DFT results

[DFT (r2SCAN)] Ga₄As₂O₉ (Pbam): rigidity modulus = 59 GPa, Young's modulus = 150 GPa
[DFT (r2SCAN)] Hf₂B₃ (Cmcm): K_0 = 231 GPa
[r²SCAN+U] La2NiTiO6 (P21/c): theoretical density = 6.55 g/cc, energy above the convex hull of competing phases = -28 meV per atom
[r²SCAN+rVV10] Sc₂TeI₂ (R3̄m): a-axis plasma frequency = 3.61 eV, plasma frequency along the b axis = 3.61 eV, c-axis plasma frequency = 0.48 eV, intraband plasma frequency maximised over crystal directions = 3.61 eV
[Boltzmann equation in r²SCAN, with Y's mass set to 209] YSbO₄ (P1̄), temperature: 300, mass of: Y, mass: 209.0: Tr(κ_ph)/3 at T = 300 K from the phonon Boltzmann equation at the r2SCAN level, with one atomic species assigned a different mass = 4.85 W m-1 K-1, largest principal value of the r2SCAN BTE lattice thermal conductivity tensor at 300 K with the mass of one element artificially altered = 5.54 W m-1 K-1, lowest directional κ_L at 300 K (r2SCAN, phonon BTE, mass of one element altered) = 3.68 W m-1 K-1, lattice thermal conductivity anisotropy κ_max/κ_min at 300 K with one element's mass changed (BTE, r2SCAN) = 1.50, κ_lat (avg., isotopically pure, 300 K, r2SCAN-BTE, mass of one element modified) = 4.86 W m-1 K-1, mean relative phonon linewidth at 300 K (BTE, r2SCAN, one element's mass changed) = 1.47 %
[r²SCAN, with independent particles] La₂Mn₂Co₁₅ (R3̄m): optical constant k of the film at 365 nm = 3.23, refractive index n of the film at 365 nm = 2.11
[hybrid DFT (HSE06)] SiAs₄Te₇ (P3̄m1): theoretical electronic band gap = 0.36 eV
[DFT (r2SCAN)] ScRhSi₂ (Pnma), (010) surface plane: specific surface energy = 1.77 J/m2
[DFT (r2SCAN)] TaNbW (Fmm2): rigidity modulus = 57 GPa, Young's modulus = 159 GPa [lab value: TaNbW (bcc, Im-3m): Young's modulus 316.7 GPa (film, nanoindentation)]
[the bands' velocities (r²SCAN, with PBEsol's spin-orbit correction)] Sc3Sb2Se (Immm): plasma energy ħω_p (r2SCAN) = 3.70 eV
[hybrid DFT (HSE06)] weberite-type Gd₃NbO₇ (Cmcm): theoretical minimum direct energy gap = 4.55 eV
[DFT (r2SCAN)] LiNd2S3 (Immm), (010) surface: specific surface energy = 0.57 J/m2
[Boltzmann equation in r²SCAN] HgGa₄As₄Se (Cm), temperature: 300, grain: 20: average lattice thermal conductivity at 300 K from the Boltzmann transport equation with r2SCAN = 3.94 W m-1 K-1, smallest eigenvalue of the κ_L tensor at 300 K (r2SCAN-BTE) = 2.98 W m-1 K-1, κ_ph anisotropy ratio (max/min, 300 K, r2SCAN-BTE) = 1.76, mean relative spectral width of the phonon modes at 300 K from Boltzmann transport theory at the r²SCAN level = 1.34 %, off-diagonal fraction κ_OD/κ_L at 300 K (BTE, r2SCAN) = 2.94 %, r²SCAN κ_l,avg at T = 300 K and grain size d = 20 nm = 1.56 W m-1 K-1
[DFT (r2SCAN)] Zr₄NbC₅ (I4/mmm): transport spin polarisation P_t (negative for minority spin) = 0.00 %, smallest principal value of the plasma frequency tensor = 4.17 eV, intraband plasma frequency maximised over crystal directions = 4.50 eV, ρ × λ = 18.0 10⁻¹⁶ Ω m², minimum ρλ over the transport axes = 16.8 10⁻¹⁶ Ω m², resistivity × electron MFP, worst axis = 18.7 10⁻¹⁶ Ω m²
[Boltzmann equation in r²SCAN, with Zr's mass set to 175] Lu₂ZrO₅ (Cmcm), temperature: 300, mass of: Zr, mass: 175.0: Tr(κ_ph)/3 at T = 300 K from the phonon Boltzmann equation at the r2SCAN level, with one atomic species assigned a different mass = 11.49 W m-1 K-1, largest principal value of the r2SCAN BTE lattice thermal conductivity tensor at 300 K with the mass of one element artificially altered = 13.87 W m-1 K-1, lowest directional κ_L at 300 K (r2SCAN, phonon BTE, mass of one element altered) = 8.38 W m-1 K-1, lattice thermal conductivity anisotropy κ_max/κ_min at 300 K with one element's mass changed (BTE, r2SCAN) = 1.65, κ_lat (avg., isotopically pure, 300 K, r2SCAN-BTE, mass of one element modified) = 11.55 W m-1 K-1, mean relative phonon linewidth at 300 K (BTE, r2SCAN, one element's mass changed) = 1.64 %
[phonons alone in r²SCAN, at 300 K] ScIrGe (Pnma): electronic mean free path ℓ at T = 300 K calculated with r²SCAN = 5.8 nm
[DFT (r2SCAN)] La₂Ni₃ZnSi₄ (P4̄m2): r2SCAN λ⟨ω²⟩ with spin-orbit correction where applied = 206 meV², Allen-Dynes logarithmic average frequency ω_ln (r2SCAN, any SOC correction included) = 19.5 meV
[DD-RSH-CAM with spin-orbit coupling] Ba2YGaTe5 (Cmc21): theoretical electronic band gap = 1.18 eV [lab value: band gap 1.08 eV (powder, diffuse reflectance)]
[hybrid DFT (HSE06)] ThHf₂N₄ (Cmcm): theoretical electronic band gap = 0.44 eV
[Boltzmann equation in PET-OMAD, on a structure that the potential relaxed and DFT didn't] AlN (P63mc), temperature: 300, grain: 20: average κ_L at 300 K (MLIP, BTE) = 317.73 W m-1 K-1, lattice thermal conductivity (LTC) along the highest-LTC direction, MLFF-based BTE, 300 K = 326.75 W m-1 K-1, MLIP-BTE phonon thermal conductivity at 300 K, minimised over all directions = 299.69 W m-1 K-1, κ_L,max/κ_L,min at 300 K (MLIP, BTE) = 1.09, isotopically pure mean κ_L at 300 K (MLIP, BTE) = 318.04 W m-1 K-1, average phonon linewidth-to-frequency ratio at 300 K from the Boltzmann transport equation with a machine-learned interatomic potential = 0.21 % [lab value: AlN (wurtzite, P63mc): thermal conductivity 180 W/(m K) (ceramic)]
[hybrid DFT (HSE06)] SrCa3Hf4O12 (Pm): magnetic moment = 0.00 μB/atom
[DFT (r2SCAN)] Ag2CO3 (P21/m), (10-1) surface: valence band maximum below the vacuum level = 4.92 eV
[Eliashberg theory (on r²SCAN's linear response, with PBEsol's spin-orbit correction)] Ta₃NbC₄ (Cmmm): electronic heat capacity coefficient calculated with r2SCAN, after any correction for spin-orbit interaction = 11.12 mJ/(mol K²), r2SCAN superconducting critical temperature from the anisotropic Eliashberg equations with any spin–orbit coupling (SOC) correction applied = 11.9 K, dimensionless e-ph coupling constant = 0.93, isotropic Eliashberg T_c = 11.9 K, superconducting gap variation across the Fermi surface (r2SCAN, SOC-corrected where applicable) = 25 %, defect-free London length λ_L calculated with r2SCAN, including the spin-orbit correction if any = 37 nm
[DFT (r2SCAN)] V₂WO₈ (Cm): average volume per atom = 13.0 Å^3/atom
[r²SCAN+U] LaMoO₃ (Pnma), temperature: 300: relative weight of four-phonon processes in the scattering of heat-conducting phonons at 300 K (r2SCAN+U Boltzmann transport) = 8.2 %, thermal-conductivity-weighted median phonon mean free path Λ_50 at 300 K (Boltzmann transport, r2SCAN with Hubbard U) = 38.9 nm, relative increase in r²SCAN+U κ_ph at T = 300 K with isotope scattering switched off = 0.9 %
[HSE06, on the structure from r²SCAN+U] NaSrVF6 (P212121): electronic dielectric constant = 2.07
[DFT (r2SCAN)] magnesium orthotellurate (R3̄): lattice thermal conductivity along the a axis at 300 K from the Boltzmann transport equation with r2SCAN = 8.39 W m-1 K-1, phonon thermal conductivity along b at 300 K from r²SCAN Boltzmann transport calculations = 8.39 W m-1 K-1, κ_L along c at 300 K (r2SCAN-BTE) = 8.41 W m-1 K-1, MFP below which phonons contribute 50% of κ_lat at 300 K (r²SCAN, BTE) = 44.5 nm, direction-averaged phonon thermal conductivity of the isotopically pure crystal at 300 K from the Boltzmann transport equation with r2SCAN = 8.50 W m-1 K-1, τ_4ph⁻¹/τ_tot⁻¹ for heat-carrying modes (r2SCAN-BTE, T = 300 K) = 4.9 %
[DFT (r2SCAN)] Th5Rh2 (C2/c), (010) surface: WF = 3.24 eV
[r²SCAN, from the optical spectrum] UHf₄N₆ (Cmcm): free-carrier plasma frequency ω_p = 2.20 eV
[DFT (r2SCAN)] Ga4GeSb2Se (I-4), (110) surface: specific surface energy = 0.63 J/m2
[r²SCANh] thallium molybdate (C2) (remark: without LO-TO splitting): highest-frequency Γ mode without LO–TO splitting = 918 cm^-1
[DFT (r2SCAN)] BaSrHfNbO₆ (F4̄3m): rms electron velocity at the Fermi level = 4.22 10⁵ m/s, a-axis plasma frequency = 2.85 eV, plasma frequency along the b axis = 2.85 eV, c-axis plasma frequency = 2.85 eV